crystal	symmetry	system	functional	remark	result	lab value
V3MoO6	R3	-	r2SCAN meta-GGA	-	maximum on-site magnetic moment 1.49 Bohr magnetons; magnetization 0.00 T	-
Fe17O18	P-1	-	r²SCAN+U	-	energy gain of the lowest magnetic state found (collinear or noncollinear) over the trial's own order 0.0 meV per magnetic atom; noncollinear stabilization energy with the crystal structure held fixed 0.0 meV per magnetic atom; noncollinear stabilization energy relative to the most stable collinear configuration 0.0 meV per magnetic atom; stabilisation energy of non-coplanar magnetic order with respect to the lowest-energy planar or collinear order 0.0 meV per magnetic atom; ΔE = E(FM) − E(lowest order, noncollinear included) 46 meV per magnetic atom; net magnetization μ₀M with unconstrained spin directions 0.00 T	-
Ag3P11	Cm	-	r2SCAN meta-GGA	-	computed electronic band gap 0.97 eV	-
Li4Pt3Si	R32	(21-31) slab	r2SCAN meta-GGA	-	surface energy per unit area 1.17 J m⁻²	-
BiCl3	R3m	-	AFQMC on cohesion (against r²SCAN+rVV10)	-	AFQMC correction to the cohesive energy -0.05 eV per atom	-
MgNiSnO4	Imma	-	r2SCAN meta-GGA	-	computed electronic band gap 1.75 eV	-
Sc2Mg	Cmcm	-	r2SCAN meta-GGA	the magnetic order is undecided	net magnetization 0.35 μ_B/atom	-
Ti5Mn4Cu	P4/mmm	-	r2SCAN meta-GGA	-	volumetric mass density 6.32 g/cc; decomposition energy ΔEd (compound minus competing phases) 10 meV per atom; cohesive energy per atom 4.14 eV per atom; DOS at EF 0.93 per eV per atom	-
Mo2Fe21C6	Fm-3m	-	r2SCAN meta-GGA	-	E_form 0.14 eV per atom	-
CaB4	P4/mbm	-	r2SCAN meta-GGA	-	net magnetization 0.00 μ_B/atom	-
MgNi4O5(O2)2	P2/c	-	r²SCAN+DMFT at 600 K, paramagnetic	-	maximum root-mean-square z component of the instantaneous local moment in DMFT 1.85 Bohr magnetons; DMFT long-time local moment along one axis in the paramagnetic state, maximum over sites 1.77 Bohr magnetons	-
Sc3Ni2Zn3	Cmcm	(010) slab, no spin	r2SCAN meta-GGA	-	electron work function 3.27 eV	-
TaMn2Al5	I4/mmm	-	r2SCAN meta-GGA	-	volumetric mass density 6.09 g/cc; decomposition energy ΔEd (compound minus competing phases) 38 meV per atom; cohesive energy per atom 4.36 eV per atom; DOS at EF 0.51 per eV per atom	-
KLiTe	P4/nmm	-	r²SCAN, quasi-harmonic to first order	-	r²SCAN orientation-averaged coefficient of linear thermal expansion at 300 K 29.7 ppm/K; r2SCAN-calculated mean Grüneisen constant at 300 K 1.40; r2SCAN thermal pressure coefficient at 300 K 1.80 MPa/K	-
ThCr2Si2-type KNi2Se2	-	-	r²SCAN with spin-orbit coupling in second variation	-	r2SCAN orbital moment on the atom with the largest magnetic moment 0.089 Bohr magnetons	-
PtAg2	P-3m1	-	r2SCAN meta-GGA	-	shear modulus μ 49 GPa; elastic modulus 134 GPa	-
BeSiAsP	I2_12_12_1	-	r2SCAN meta-GGA	-	volumetric mass density 3.34 g/cc; decomposition energy ΔEd (compound minus competing phases) 8 meV per atom; cohesive energy per atom 4.05 eV per atom	-
Sb(SH)S	Pnma	-	r²SCAN+rVV10	-	cell volume per atom 20.2 A^3/atom	-
HfVO4	P2/c	-	HSE06 hybrid DFT	-	computed lowest direct bandgap 2.94 eV	-
Ba4In6O13	Iba2	(001) surface	r2SCAN meta-GGA	perhaps lowered by a distortion	surface energy per unit area 1.06 J m⁻²	-
FeB-type ThSi	-	(211) slab	GGA-PBEsol	-	surface energy per unit area 1.39 J m⁻²	-
La2Rh2Au	Cmmm	-	r2SCAN meta-GGA	-	shear modulus μ 17 GPa; elastic modulus 47 GPa	-
HfSn2	P6_222	-	r2SCAN meta-GGA	-	volumetric mass density 10.34 g/cc; decomposition energy ΔEd (compound minus competing phases) -2 meV per atom; cohesive energy per atom 4.56 eV per atom; DOS at EF 0.38 per eV per atom	-
Fe2CoSn	F-43m	(331) slab	r2SCAN meta-GGA	-	surface energy per unit area 1.54 J m⁻²	-
Cu2B2TeSe3	C2	(11-1) surface	r2SCAN meta-GGA	-	surface energy per unit area 0.26 J m⁻²	-
Cs2SiP2	Ibam	-	LAK	-	cell volume per atom 33.7 A^3/atom	volume = 32.66 Å³/atom (diffraction)
CaIn2P2	P63/mmc	-	an optimally tuned hybrid (PBE-based, with a spin-orbit correction)	-	computed smallest vertical gap minus fundamental gap at the optimally tuned hybrid level 0.17 eV	-
CdGaSbTe	R3m	-	r²SCAN+rVV10	-	computed electronic band gap 0.33 eV	-
V2InC	P6_3/mmc	-	r2SCAN meta-GGA	-	bulk modulus B 166 GPa	-
AlSiTe	R-3m	(0001) slab	r2SCAN meta-GGA	-	ionisation energy 5.06 eV	-
Tl2HgSnTe4	I-42m	light: sun, lifetime: 1, gap: HSE06, bands: semilocal, shift: 0.17	a photovoltaic cell's simulation (drift-diffusion from r²SCAN and HSE06, with an input set by hand)	with an input set by hand	η_cell under solar irradiation 5.29 %; open-circuit voltage under solar illumination 0.26 V; short-circuit current density Jsc normalized to solar irradiance 355 mA/W; J–V curve fill factor under solar irradiation 58 %	-
TaWO5	P-1	-	r2SCAN meta-GGA	-	net magnetization 0.00 μ_B/atom	-